{"formula": "zinc-blende AlAs", "sg": "F-43m", "xc": "rev-vdW-DF2", "lattice parameter a [angstrom]": 5.703, "expt.": "a = 5.661 Å (zincblende, 298 K)"}
{"formula": "TbB4", "sg": "P4/mbm", "xc": "optB88-vdW", "lattice parameter a [angstrom]": 7.112, "lattice parameter c [angstrom]": 4.033, "expt.": "a = 7.118, c = 4.029 Å (tetragonal)"}
{"formula": "Mg2Pb", "sg": "Fm-3m", "xc": "vdW-DF-cx", "lattice parameter a [angstrom]": 6.858, "expt.": "a = 6.836 Å (antifluorite, 298 K)"}
{"formula": "Cs2HgCl4", "sg": "Pnma", "xc": "BEEF-vdW", "lattice parameter a [angstrom]": 10.228, "lattice parameter b [angstrom]": 7.863, "lattice parameter c [angstrom]": 13.884, "expt.": "a = 9.773, b = 7.528, c = 13.373 Å (diffraction, on the paper's own axes)"}
{"formula": "SrIn2O4", "sg": "Pnma", "xc": "revPBE", "lattice parameter a [angstrom]": 10.049, "lattice parameter b [angstrom]": 3.339, "lattice parameter c [angstrom]": 11.735, "expt.": "a = 9.809, b = 3.265, c = 11.449 Å (diffraction, on the paper's own axes)"}
{"formula": "B2 LaMg", "sg": "Pm-3m", "xc": "PBEsol", "lattice parameter a [angstrom]": 3.910, "expt.": "a = 3.963 Å (CsCl type)"}
{"formula": "pyrite-type MnTe2", "sg": "Pa-3", "xc": "OFR2", "lattice parameter a [angstrom]": 6.626, "expt.": "a = 6.957 Å (cubic)"}
{"formula": "D022 VNi3", "sg": "I4/mmm", "xc": "AM05", "lattice parameter a [angstrom]": 3.477, "lattice parameter c [angstrom]": 7.103, "expt.": "a = 3.522, c = 7.184 Å (diffraction)"}
{"formula": "KV2O4(IO3)3", "sg": "Ima2", "xc": "r2SCAN0", "lattice parameter a [angstrom]": 13.684, "lattice parameter b [angstrom]": 10.222, "lattice parameter c [angstrom]": 8.125, "expt.": "a = 14.136, b = 10.201, c = 8.064 Å (293 K, diffraction, on the paper's own axes)"}
{"formula": "monoclinic CuF2", "xc": "vdW-DF3-opt2", "lattice parameter a [angstrom]": 3.349, "lattice parameter b [angstrom]": 4.571, "lattice parameter c [angstrom]": 5.332, "β [degrees]": 120.40, "expt.": "a = 3.294, b = 4.568, c = 5.358 Å (4.2 K, neutron powder diffraction, on the paper's own axes)"}
{"formula": "CaMg2Bi2", "sg": "P-3m1", "xc": "HSEsol", "lattice parameter a [angstrom]": 4.719, "lattice parameter c [angstrom]": 7.614, "expt.": "a = 4.733, c = 7.678 Å (CaAl2Si2 type, trigonal, 300 K, neutron powder diffraction)"}
{"formula": "KAsSe2", "sg": "Cc", "xc": "r2SCANh", "lattice parameter a [angstrom]": 7.839, "lattice parameter b [angstrom]": 10.787, "lattice parameter c [angstrom]": 12.728, "β [degrees]": 107.79}